Computed values

Calculations on rutile IrO2 with DFT (r2SCAN) yield a heat of formation of -1.0 eV atom⁻¹. In experiments on it, the formation enthalpy is -242 kJ/mol.
Calculations on β-K2SO4-type O4SeTl2 with rVV10 yield a length of lattice vector a of 7.959 Å, a cell parameter along the b axis of 6.076 Å and a cell parameter along the c axis of 10.945 Å. In experiments on it, a = 7.927, b = 6.086, c = 10.934 Å (291 K, diffraction, on the paper's own axes).